{"formula": "CaTiH4", "sg": "R-3m", "xc": "MACE-MPA-0 (machine-learned potential)", "V/N [Å^3/atom]": 9.3}
{"formula": "Nb7Si", "sg": "I4/mmm", "case": "on the lattice of V7Si", "xc": "PBEsol", "DOS within ~0.2 eV of E_F [states/eV per atom]": 0.814}
{"formula": "trigonal Cd2Al2Te4Se", "sg": "P-3m1", "xc": "rev-vdW-DF2", "V/N [Å^3/atom]": 29.9}
{"formula": "triclinic C10H4N2S2", "sg": "P-1", "case": "ε_biax = -0.5% in the (010) plane", "xc": "LDA", "CBM effective mass [m_0]": 2.23}
{"formula": "triclinic Pd2Cu13 intermetallic", "sg": "P-1", "case": "ε_biax = +1.5% in the (001) plane", "xc": "HISS", "DOS within ~0.4 eV of E_F [states/eV per atom]": 0.228}
{"formula": "tetragonal Fe6Co2MnNi intermetallic", "sg": "I4mm", "case": "ordered, space group I4mm, 71% unlike pairs", "xc": "PET-OMat-S (machine-learned potential)", "formation enthalpy [eV atom⁻¹]": 0.02}
{"formula": "CoPdS2", "sg": "P-6m2", "xc": "r²SCAN", "bulk modulus B [GPa]": 121}
{"formula": "hexagonal tin ditelluride (SnTe2)", "sg": "P6_3mc", "case": "ε_biax = -3% in the (0001) plane", "xc": "rev-vdW-DF2", "remark": "doubtful: it relaxed to a cell whose proportions differ from the given one's by over 8%", "DOS within ~0.2 eV of E_F [states/eV per atom]": 0.585, "energy relative to the unstrained structure [meV/atom]": 9.914, "average in-plane stress (tensile positive) [GPa]": -1.696}
{"formula": "Zr3NbMg2C2", "sg": "P3m1", "case": "P3m1 order with 17% unlike pairs", "xc": "PBEsol+DMFT", "maximum long-time d-shell magnetic moment in the paramagnetic phase [μ_B]": 0.155, "instantaneous d-shell moment (maximum over sites) [μ_B]": 1.726, "ratio of the quasiparticle effective mass to the band mass": 1.025}
{"formula": "MnAgCuAl", "sg": "F-43m", "case": "+1% biaxial strain in the (001) plane", "xc": "PBEsol", "V/N [Å^3/atom]": 14.1}
{"formula": "monoclinic C14H10N4S4", "sg": "C2/m", "xc": "r²SCAN", "DOS within ~0.4 eV of E_F [states/eV per atom]": 0.171}
{"formula": "trigonal hafnium carbide Hf2C", "sg": "P-3m1", "xc": "HSE06", "theoretical bandgap energy [eV]": 0.00}
{"formula": "trigonal HfTaFe4 intermetallic", "sg": "P-3m1", "xc": "optB86b-vdW+SOC", "magnetization M [μB per atom]": 0.97}
{"formula": "orthorhombic zirconium zinc phosphide Zr3ZnP", "sg": "Cmcm", "xc": "PBEsol", "bulk modulus B [GPa]": 116}
{"formula": "tetragonal ordered Zr0.5Ti0.5FeIrSi", "sg": "P-4m2", "xc": "r²SCAN", "V/N [Å^3/atom]": 13.5}
{"formula": "tetragonal uranium copper phosphide UCuP2", "sg": "I4/mmm", "case": "ε_biax = +4.5% in the (001) plane", "experiment": "unstrained UCuP2 (I4/mmm): saturation moment per atom 0.245 μB (single crystal, magnetisation)", "xc": "v2-sregTM", "magnetization M [μB per atom]": 0.40}
{"formula": "triclinic C10H2CuF12O4", "sg": "P-1", "case": "1 GPa", "xc": "HSE06+D3(BJ)", "magnetization M [μB per atom]": 0.03}
{"formula": "rhombohedral PdCu intermetallic", "sg": "R-3m", "experiment": "PdCu (Pm-3m): volume 13.34 Å³/atom (diffraction)", "xc": "r²SCAN", "V/N [Å^3/atom]": 13.4}
{"formula": "Fe2Co3Ge", "sg": "P-3m1", "xc": "PBEsol+DMFT", "maximum long-time d-shell magnetic moment in the paramagnetic phase [μ_B]": 2.552, "instantaneous d-shell moment (maximum over sites) [μ_B]": 2.764}
{"formula": "orthorhombic Al5As3Se3", "sg": "Pmm2", "case": "0.5 GPa", "xc": "r²SCAN", "direction-averaged hole mass m_h (harmonic mean) [m_0]": 0.965}
{"formula": "CClSb", "sg": "I4mm", "case": "at 1.5 GPa", "xc": "MS2", "CBM effective mass [m_0]": 0.82}
{"formula": "tetragonal Ti4MoRh3 intermetallic", "sg": "P4/mmm", "xc": "LDA", "theoretical bandgap energy [eV]": 0.00}
{"formula": "orthorhombic Rh3Pt4 intermetallic", "sg": "Immm", "case": "+2.4% strain applied along the [001] axis", "xc": "PBEsol", "DOS within ~0.2 eV of E_F [states/eV per atom]": 1.760, "energy relative to the unstrained structure [meV/atom]": 6.776, "uniaxial stress (tension positive) [GPa]": 5.750}
{"formula": "rhombohedral magnesium cadmium zinc telluride MgCd2Zn4Te7", "sg": "R3m", "case": "ε_biax = +0.75% in the (0001) plane", "xc": "MACE-MPA-0 (machine-learned potential)", "energy relative to the unstrained structure [meV/atom]": 0.871, "average in-plane stress (tensile positive) [GPa]": 0.566}
{"formula": "KTaO3", "sg": "R-3", "experiment": "KTaO3 (Pm-3m): volume 12.69 Å³/atom (298 K, diffraction)", "xc": "HSE06", "V/N [Å^3/atom]": 15.4}
{"formula": "Au2Al2S3Te", "sg": "C2", "xc": "PBEsol", "formation enthalpy [eV atom⁻¹]": -0.51}
{"formula": "PbTl2Se2O8", "sg": "R-3m", "xc": "HSE06", "V/N [Å^3/atom]": 17.4}
{"formula": "tetragonal Mg3HgN2O", "sg": "P4/mmm", "xc": "HSE06", "remark": "without LO-TO splitting", "highest optical phonon frequency at Γ [cm⁻¹]": 668}
{"formula": "cubic titanium scandium oxide TiScO3", "sg": "Pm-3m", "xc": "SCAN", "DOS within ~0.2 eV of E_F [states/eV per atom]": 0.567}
{"formula": "rhombohedral Sr3Sb2O8", "sg": "R-3m", "case": "under biaxial strain of +2% in the (0001) plane, other dimensions fixed", "xc": "evGW@r2SCAN", "theoretical E_g (direct) [eV]": 5.658}
{"formula": "Hf2Te", "sg": "Cmcm", "case": "on the lattice of Ti2Te", "xc": "HSE06", "theoretical bandgap energy [eV]": 0.00}
{"formula": "rhombohedral In2Al5Sb6As", "sg": "R3m", "xc": "HSE06", "V/N [Å^3/atom]": 30.0}